Calculated properties

With PBE, we obtain for gamma-CuTi-type ZrAg a DOS near E_F (about ±0.2 eV) of 0.579 states/eV per atom, a Fermi-surface average of v_F of 4.819 10⁵ m/s, a free-carrier plasma energy averaged over all directions of 4.431 eV, a basal-plane Drude plasma energy ħω_p of 4.541 eV, a Drude plasma energy ħω_p along the c axis of 4.202 eV and a direction-averaged resistivity scaling figure of merit (ρ_0λ) of 13.21 10⁻¹⁶ Ω m².

With PBEsol, we obtain for CdCo3O4 in Pm (remark: not the ground state) a net spin moment of 1.10 μ_B/atom.

Calculations on Ba2TiSiO6 in Fm-3m with WC (remark: doubtful) yield an effective mass of electrons of 1.26 m_0.

Calculations on NaFeN in P6_3mc ((10-10)-plane biaxial strain: +1%) with PET-OMat-S+D3(BJ) (machine-learned potential) (remark: without LO-TO splitting) yield a highest optical phonon frequency at Γ of 630 cm-1.

With r²SCAN+rVV10, we obtain for h-BN in P6_3/mmc (P = 4.5 GPa) a lattice parameter a of 2.492 angstrom, a lattice constant c of 6.073 angstrom, a ρ of 2.524 g/cm^3, a mean nearest-neighbour (NN) spacing of 1.438 angstrom, a shortest N–X distance (X in the first shell) of 1.438 angstrom and a longest N–neighbour distance in the first coordination sphere of 1.438 angstrom. In the lab, BN (h-BN, P63/mmc) at ambient pressure shows a = 2.504, c = 6.66 Å (298 K, X-ray structural analysis). In the lab, BN (hexagonal, P63/mmc) at ambient pressure shows a density of 2.255 g/cm³ (293 K).

Calculations on La2Sb in I4/mmm with LDA yield a DOS near E_F (about ±0.2 eV) of 1.360 states/eV per atom.

With PBE, we obtain for schreibersite (Fe3P) a net spin moment of 1.41 μ_B/atom. Experiment gives it a saturation moment per atom of 1.35 μB.

With PBE+D3(BJ), we obtain for Ni2SSe in P4mm a ΔE_f of -0.29 eV per atom.

With r2SCAN, we obtain for TaNb2VO10 in Pm a calculated band-gap energy of 1.23 eV.

With PBEsol, we obtain for Ba2FeSnO6 in Pmmm a DOS near E_F (about ±0.4 eV) of 0.118 states/eV per atom, a spin polarisation of the electronic states near the Fermi level of -18.30 %, a maximum atom-resolved spin moment of 3.210 μ_B and an energy relative to the P4/mmm phase of -0.65 meV atom⁻¹.

With LDA, we obtain for WC-type MoN a volume per atom of 9.8 Å³/atom. When MoN (P63mc) is measured, the volume is 10.01 Å³/atom (diffraction).

With r²SCAN+D3(BJ), we obtain for Al3PAs2 in P3m1 a ΔE_f of -0.64 eV per atom.

With r2SCAN, we obtain for Cs2LiSbI6 in Fm-3m ((001)-plane biaxial strain: +1.5%) a volume per atom of 44.1 Å³/atom.

With SevenNet-l3i5+D3(BJ) (machine-learned potential), we obtain for K4SrSe2F2 in P4/mmm ([001] axis strained by +2.4%, remaining dimensions unchanged) a strain energy of 0.870 meV atom⁻¹ and a uniaxial stress (tension positive) of 0.306 GPa.

Calculations on a freestanding sheet of RuNbTe4 with PBEsol yield a calculated band-gap energy of 0.00 eV.

With LDA, we obtain for Ga4TeSeS2 in P3m1 an effective mass of electrons of 0.11 m_0.

Calculations on Al with PBE yield a bulk modulus of 80 GPa. Experimentally, it has a bulk modulus of 75.5 GPa (99.996% purity).

Calculations on EuY2Ni in Pnma with PBE+U yield a lattice parameter a of 7.102 angstrom, a lattice parameter b of 9.785 angstrom and a lattice constant c of 6.510 angstrom.

With PET-OMAD-S (machine-learned potential), we obtain for YCoGa5 in P4/mmm ((001)-plane biaxial strain: +4.5%) a volume per atom of 17.6 Å³/atom.

With LDA, we obtain for Fe2PCl in P4mm (-2% [110] uniaxial strain) a DOS near E_F (about ±0.2 eV) of 0.692 states/eV per atom, a Fermi-surface average of v_F of 2.379 10⁵ m/s, a spin polarisation of the electronic states near the Fermi level of -27.33 % and a maximum atom-resolved spin moment of 2.009 μ_B.

With PBEsol, we obtain for La2PdNiGa4 in Amm2 (+0.5% [010] uniaxial strain) a DOS near E_F (about ±0.2 eV) of 0.670 states/eV per atom, a strain energy of 0.183 meV atom⁻¹ and a uniaxial stress (tension positive) of 0.642 GPa.

Calculations on NaLiIr2O4 in P2/m ((010)-plane biaxial strain: -2.4%) with PBE (remark: doubtful) yield a harmonic mean of the directional hole effective masses of 2.629 m_0.

Calculations on HfZr4N5 in I4/m (ε_biax = +3.6% in the (100) plane, all other strains zero) with PBE yield a calculated band-gap energy of 0.00 eV.

With PBEsol, we obtain for Al6P5N in P31m ((0001)-plane biaxial strain: -1.2%) a static relative permittivity of 11.3.